* ZnSbAsO4 (space group Pbam, no. 55): r²SCAN+rVV10 shear modulus 29 GPa, Young's modulus 75 GPa
* MgBeS2 (space group I-42d, no. 122): DFT-r2SCAN density 2.23 g/cm³, energy above competing phases 63 meV/atom, cohesive energy 4.24 eV/atom
* Pt2HfS6 (space group C2/m): r²SCAN+rVV10 net magnetic moment 0.0 μB per atom
* CaSn3 (space group Pm-3m, no. 221): DFT (LDA) volume 25 Å³ per atom [observed: volume 26.49 Å³/atom (diffraction)]
* ScSbSe3 (space group P63/m), carriers: electrons: HSE06 with spin-orbit coupling where it matters, at 300 K density-of-states mass of the electrons in HSE06 2.57 mₑ
* Sr2CuO2F2 (space group I4/mmm, no. 139): DFT-HSE06 (remark: without scattering by spins) lattice thermal conductivity along a at 300 K by the Boltzmann equation in HSE06 7.98 W/(m K), lattice thermal conductivity along b at 300 K by the Boltzmann equation in HSE06 7.98 W/(m K), lattice thermal conductivity along c at 300 K by the Boltzmann equation in HSE06 4.41 W/(m K), mean lattice thermal conductivity with one isotope of each element at 300 K by the Boltzmann equation in HSE06 6.81 W/(m K), lattice thermal conductivity in its best direction at 300 K by the Boltzmann equation in HSE06 7.98 W/(m K)
* Tc3O8 (space group Cmmm, no. 65): DFT-r2SCAN bulk modulus 230 GPa
* CuHg2AlTe4 (space group I-42m, no. 121), temperature: 600, bands: hse06, carriers: electrons, doping: 19: AMSET without the carriers' screening of phonons (r²SCAN's bands fitted to HSE06's, with spin-orbit coupling) Seebeck coefficient with 10¹⁹ electrons per cm³ at 600 K by AMSET -112 μV/K, peak power factor with electrons at 600 K by AMSET 4.6 μW/(cm K²), peak power factor with electrons at 600 K by AMSET along the best axis 5.0 μW/(cm K²), ratio of the best axis's peak power factor with electrons at 600 K by AMSET to the worst axis's at that doping 1.3, peak figure of merit with electrons at 600 K for an assumed lattice 0.23